Computed values

r2SCAN+rVV10 predicts that Ag2GeS3 (space group Cmc21) has a compression modulus of 58 GPa. r2SCAN, from the optical spectrum gives YZr2Sn (space group Fm-3m) a Drude plasma frequency of 2.64 eV. r²SCAN gives C2HfTa3 (space group P-3m1, No. 164) a compression modulus of 242 GPa. OFR2 gives MnTa2 (space group I4/mmm, No. 139) a mean atomic volume of 15.3 Å³ per atom. r²SCAN gives AlIr4Ta3 (space group P4/mmm, No. 123) a compression modulus of 286 GPa. phonons alone in PBEsol, with the spins held in order, at 300 K gives Mn2NbNi9 (space group P4/mmm, No. 123) an electron mean free path due to electron-phonon scattering at 300 K of 11.6 nm and a phonon-limited electrical resistivity at 300 K of 19.62 micro-ohm cm. r2SCAN+rVV10 gives BiZrO4 (space group P-1) a mean atomic volume of 13.1 Å³ per atom. Boltzmann equation in r2SCAN predicts that wurtzite-stannite Cu2GeS4Zn has a ratio of coherence conductivity κc to total lattice thermal conductivity κL at 300 K (BTE with the r2SCAN functional) of 2.00 %, a r2SCAN Boltzmann-transport lattice thermal conductivity anisotropy (highest/lowest direction) at 300 K of 1.21, a r2SCAN BTE phonon thermal conductivity κph in the direction of poorest heat conduction at 300 K of 7.67 W/(m·K), an average phonon broadening relative to mode frequency at 300 K from the BTE with the r2SCAN functional of 2.61 % and a κl,avg at T = 300 K (r²SCAN) of 8.65 W/(m·K). an optimally tuned hybrid with spin-orbit coupling gives Ca3Se2Te (space group Immm, No. 71) a calculated band gap of 3.08 eV. Experiment gives PdSe2 (Pbca) a thermal conductivity of 25.35 W/(m K) (nanostructure, 7.2 nm, in the basal plane, 295 K, micro-Raman thermometry). Boltzmann equation in r2SCAN gives PdSe2 (space group C2/c) a ratio of coherence conductivity κc to total lattice thermal conductivity κL at 300 K (BTE with the r2SCAN functional) of 0.72 %, a r2SCAN Boltzmann-transport lattice thermal conductivity anisotropy (highest/lowest direction) at 300 K of 2.33, a r2SCAN BTE phonon thermal conductivity κph in the direction of poorest heat conduction at 300 K of 4.92 W/(m·K), an average phonon broadening relative to mode frequency at 300 K from the BTE with the r2SCAN functional of 0.63 % and a κl,avg at T = 300 K (r²SCAN) of 8.26 W/(m·K). Measurements on Ba3MgNb2O9 (P-3m1) find a highest zone-centre phonon of 789 cm⁻¹ (Raman spectroscopy). r²SCAN gives 1:2 ordered perovskite Ba3MgNb2O9 (remark: without LO-TO splitting) a highest phonon wavenumber at q = 0 (without LO–TO splitting) of 786 1/cm. r2SCAN+rVV10 gives ErNaO6Ti2 (space group Pmn21, No. 31) a compression modulus of 186 GPa.